DFT results

MgZnO2 (R3m), at a pressure of 4 GPa by CAM-B3LYP => calculated min. direct gap 6.676 eV; vs measured: MgZnO2 (alloy, P63mc): band gap = 4.5 eV (film)
NaZnAsO4 (I-4), -1% uniaxial strain along [100] by r²SCAN => elastic strain energy 0.148 meV per atom, σ (uniaxial, tension positive) -0.330 GPa